## intermetallic Ti3Pt [Pm-3n], +1% biaxial strain in the (111) plane
DFT (r2SCAN) results
cell volume per atom: 16 Å³/atom
measured: unstrained Ti3Pt (Pm-3n): volume 15.91 Å³/atom (diffraction)

## ordered CsNa0.5Li0.5Te0.25Se0.75 [Fmm2], at 1.5 GPa
MS-PBEl results
cell volume per atom: 32 Å³/atom

## ordered In0.5Ga0.25Al0.25Sb0.5P0.5 [P1]
PET-OMat-S (machine-learned potential) results
cell volume per atom: 28 Å³/atom

## Ac1 Cs1 Se1 Te1 [R3m], +1% uniaxial strain along [11-20]
r2SCAN+D4 results
cell volume per atom: 42 Å³/atom

## ordered W0.75Mo0.25Se2 [P-6m2]
r2SCAN+rVV10 results
cell volume per atom: 21 Å³/atom

## kotulskite (palladium monotelluride), -0.75% uniaxial strain along [0001]
DFT (r2SCAN) results
cell volume per atom: 22 Å³/atom
measured: unstrained PdTe (P63/mmc): volume 21.17 Å³/atom (diffraction)

## ordered Ge0.75Si0.25 [R3m]
DFT-LDA results
cell volume per atom: 22 Å³/atom

## Pb3SnS4 [R-3m], +1.2% biaxial strain in the (0001) plane
hybrid DFT (HSE06) results
cell volume per atom: 26 Å³/atom

## Sr2MgAlIn2 [Cm]
DFT (r2SCAN) results
cell volume per atom: 29 Å³/atom

## intermetallic Sc4CuAgGa6 [Fmm2]
DFT (r2SCAN) results
cell volume per atom: 18 Å³/atom

## VZn2Al [P4/mmm]
PET-OMAD-S (machine-learned potential) results
cell volume per atom: 14 Å³/atom

## In4AsSb3 [Pmm2], +2% biaxial strain in the (001) plane
vdW-DF2 results
cell volume per atom: 39 Å³/atom

## Bi2Sb2S3Te3 [R-3m]
rVV10 results
cell volume per atom: 30 Å³/atom

## LiNbO3-type zinc metatitanate, -4.5% uniaxial strain along [0001]
rigid-ion Morse (force field) results
cell volume per atom: 10 Å³/atom

## Pt3MoSe2Te6 [P3m1]
rVV10 results
cell volume per atom: 26 Å³/atom

## Ti3SnH [Pm-3m]
r2SCAN+SOC results
cell volume per atom: 14 Å³/atom

## Zr4GaGeC2 [P-6m2]
AM05 results
cell volume per atom: 16 Å³/atom

## Ge3 Si4 [R3m]
DFT (r2SCAN) results
cell volume per atom: 21 Å³/atom

## Sc2ZrN3 [Immm], -1% uniaxial strain along [010]
SevenNet-l3i5 (machine-learned potential) results
cell volume per atom: 12 Å³/atom

## ordered MgSe0.2Te0.8 [I-4m2], -3% biaxial strain in the (001) plane
PBEsol+D3 results
cell volume per atom: 31 Å³/atom

## Sr2Ag3AuAl6 [P-6m2]
MS-PBEl results
cell volume per atom: 20 Å³/atom

## ordered Ta0.75Nb0.25W0.5Mo0.5 [Pmm2]
DFT (PBEsol) results
cell volume per atom: 16 Å³/atom

## Ta2NbSi3C6 [P3m1]
DFT (PBEsol) results
cell volume per atom: 12 Å³/atom

## intermetallic CaAu2 [Imma]
hybrid DFT (HSE06) results
cell volume per atom: 23 Å³/atom
measured: volume 21.88 Å³/atom (diffraction)